Computed values

NaH$_{2}$N in P4$_{2}$/ncm, tetragonal by PBE+D3(BJ) (remark: without LO-TO splitting) => ω$_{max}$(Γ) 3291 cm-1 [lab value: NaH2N (Fddd): highest zone-centre phonon = 3258 cm⁻¹ (powder, 295 K, Raman spectroscopy)]
ordered Hf$_{0.5}$Zr$_{0.5}$N in P4/mmm, tetragonal by DFT-PBEsol (remark: without LO-TO splitting) => ω$_{max}$(Γ) 526 cm-1
CrCl$_{3}$ in R$\bar{3}$, rhombohedral, at the lattice parameters of CrBr$_{3}$ by r2SCAN+rVV10 (remark: without LO-TO splitting) => ω$_{max}$(Γ) 346 cm-1
NaSbF$_{6}$ in Fm$\bar{3}$m, cubic by DFT-PBEsol (remark: without LO-TO splitting) => ω$_{max}$(Γ) 628 cm-1
ordered Hf$_{3}$Ta$_{0.5}$Nb$_{0.5}$C$_{4}$ in C2/m, monoclinic by SevenNet-0 (machine-learned potential) (remark: without LO-TO splitting) => ω$_{max}$(Γ) 661 cm-1
C15 SrRh$_{2}$ by RPBE (remark: without LO-TO splitting) => ω$_{max}$(Γ) 207 cm-1
LiBe$_{2}$SiGe in P4/nmm, tetragonal by PET-OMAD-S (machine-learned potential) (remark: without LO-TO splitting) => ω$_{max}$(Γ) 665 cm-1
ordered Si$_{0.5}$Ge$_{0.25}$Sn$_{0.25}$ in Pmm2, orthorhombic, under biaxial strain of +1% in the (001) plane by PET-MAD-S 1.6 (machine-learned potential) (remark: without LO-TO splitting) => ω$_{max}$(Γ) 445 cm-1
YScIn$_{2}$N$_{4}$ in R$\bar{3}$m, rhombohedral by DFT (r2SCAN) (remark: without LO-TO splitting) => ω$_{max}$(Γ) 596 cm-1
CsGeBrI$_{2}$ in P4/mmm, tetragonal, at the lattice parameters of CsGeClI$_{2}$ by rev-vdW-DF2 (remark: without LO-TO splitting) => ω$_{max}$(Γ) 86 cm-1
chalcopyrite CuGaSe$_{2}$, [001] axis strained by +1%, remaining dimensions unchanged by PBEsol+D3(BJ) (remark: without LO-TO splitting) => ω$_{max}$(Γ) 252 cm-1 [lab value: unstrained CuGaSe2 (chalcopyrite, I-42d): highest zone-centre phonon = 273 cm⁻¹ (single crystal, E mode, Raman)]
Sr$_{2}$PdO$_{3}$ in Immm, orthorhombic, +3.6% (001) biaxial strain, out-of-plane dimension fixed by DFT-PBE (remark: without LO-TO splitting) => ω$_{max}$(Γ) 506 cm-1
Zr$_{6}$C$_{5}$N in P$\bar{3}$m1, trigonal by SevenNet-0 (machine-learned potential) (remark: without LO-TO splitting) => ω$_{max}$(Γ) 651 cm-1
rhombohedral BiKF4 in #166 by DFT (r2SCAN) (remark: without LO-TO splitting) => ω$_{max}$(Γ) 429 cm-1
SrTiO$_{3}$ in R3m, rhombohedral by DFT-PBE (remark: without LO-TO splitting) => ω$_{max}$(Γ) 543 cm-1 [lab value: SrTiO3 (cubic perovskite, Pm-3m): highest zone-centre phonon = 544 cm⁻¹ (single crystal, 300 K, infrared ellipsometry)]
BeZnSeTe in P3m1, trigonal, +1.5% (0001) biaxial strain, out-of-plane dimension fixed by DFT-PBE (remark: without LO-TO splitting) => ω$_{max}$(Γ) 481 cm-1